Calculated properties

Calculations on CaO (P63/mmc) with r2SCAN yield a shear modulus (VRH average) of 35.90 GPa, a Young's modulus (Voigt–Reuss–Hill average) of 95.53 GPa, a relative energy (rocksalt phase = 0) of 104.7 meV per atom and a polycrystalline Poisson's ratio ν (Hill average) of 0.330. In experiments on CaO (Fm-3m), the shear modulus is 81 GPa, the Young's modulus is 181 GPa (polycrystal, 273 K) and the Poisson's ratio is 0.21 (isotropic average of measured elastic constants).
With PET-OMAD-S (machine-learned potential), we obtain for ScTaO4 (I41md) a shear modulus (VRH average) of 84.37 GPa, a Young's modulus (Voigt–Reuss–Hill average) of 221.9 GPa, a C11 of 418.1 GPa, a C12 of 19.90 GPa, a C13 of 132.1 GPa and a C33 of 413.1 GPa.
With PET-OMat-S (machine-learned potential), we obtain for Li3TaSe4 (P-43m, cubic) a shear modulus (VRH average) of 5.20 GPa, a Young's modulus (Voigt–Reuss–Hill average) of 13.16 GPa, a C11 of 24.83 GPa, a C12 of 1.65 GPa, a C44 of 2.83 GPa and a polycrystalline Poisson's ratio ν (Hill average) of 0.266.
With LDA, we obtain for Ag4PbSiS6 (Cm, monoclinic) a shear modulus (VRH average) of 13.82 GPa, a Young's modulus (Voigt–Reuss–Hill average) of 38.55 GPa, a maximum phonon frequency at Γ (simulation cell) of 526.8 cm-1, a ΔH_mix relative to Ag2PbS3 (Cmc21) and Ag2SiS3 (Cmc21) of 4.581 meV per atom, a polycrystalline Poisson's ratio ν (Hill average) of 0.395 and an aggregate compressional wave velocity V_P of 3.817 km s⁻¹.
Calculations on Nd3BaN (Pm-3m, cubic) with PET-OMat-S (machine-learned potential) yield a shear modulus (VRH average) of 14.78 GPa, a Young's modulus (Voigt–Reuss–Hill average) of 39.52 GPa, a C11 of 55.82 GPa, a C12 of 32.82 GPa, a C44 of 17.48 GPa and a polycrystalline Poisson's ratio ν (Hill average) of 0.337.
Calculations on Ti2Au2C (R-3m, rhombohedral) with MACE-MPA-0 (machine-learned potential) yield a shear modulus (VRH average) of 40.89 GPa, a Young's modulus (Voigt–Reuss–Hill average) of 110.2 GPa, a C11 of 190.5 GPa, a C12 of 85.59 GPa, a C13 of 90.69 GPa and a C33 of 172.3 GPa.
Calculations on delafossite silver aluminate (R-3m, rhombohedral) (at 6 GPa) with r2SCAN yield a shear modulus (VRH average) of 62.15 GPa, a Young's modulus (Voigt–Reuss–Hill average) of 169.1 GPa, a C11 of 360.7 GPa, a C12 of 106.0 GPa and a C13 of 84.47 GPa.
Calculations on NaAgPtF6 (P312, trigonal) with PET-MAD-S 1.6+D3(BJ) (machine-learned potential) yield a shear modulus (VRH average) of 10.22 GPa, a Young's modulus (Voigt–Reuss–Hill average) of 27.84 GPa, a C11 of 61.70 GPa, a C12 of 42.48 GPa, a C13 of 20.58 GPa and a C33 of 36.37 GPa.
Calculations on MgCdH2O2F2 (Pm, monoclinic) with PBEsol yield a shear modulus (VRH average) of 34.21 GPa, a Young's modulus (Voigt–Reuss–Hill average) of 90.96 GPa, a polycrystalline Poisson's ratio ν (Hill average) of 0.329, an aggregate compressional wave velocity V_P of 5.582 km s⁻¹ and an aggregate shear-wave velocity V_S of 2.816 km s⁻¹.
With PET-MAD-S 1.6 (machine-learned potential), we obtain for Al3In2As5 (Imm2) a shear modulus (VRH average) of 33.33 GPa, a Young's modulus (Voigt–Reuss–Hill average) of 84.93 GPa, a polycrystalline Poisson's ratio ν (Hill average) of 0.274, a Vickers hardness predicted by an empirical model of 5.033 GPa, an aggregate compressional wave velocity V_P of 4.847 km s⁻¹ and an aggregate shear-wave velocity V_S of 2.703 km s⁻¹.
With PET-OMat-S (machine-learned potential), we obtain for MnAu5 (Cmmm, orthorhombic) a shear modulus (VRH average) of 21.38 GPa, a Young's modulus (Voigt–Reuss–Hill average) of 60.77 GPa, a polycrystalline Poisson's ratio ν (Hill average) of 0.421, an aggregate compressional wave velocity V_P of 3.088 km s⁻¹, an aggregate shear-wave velocity V_S of 1.140 km s⁻¹ and a Debye temperature from elastic constants of 148.4 K.
Calculations on Cs3PS3 (R3m) with PBEsol yield a shear modulus (VRH average) of 7.58 GPa, a Young's modulus (Voigt–Reuss–Hill average) of 19.44 GPa, a C11 of 20.24 GPa, a C12 of 5.59 GPa and a C13 of 12.79 GPa.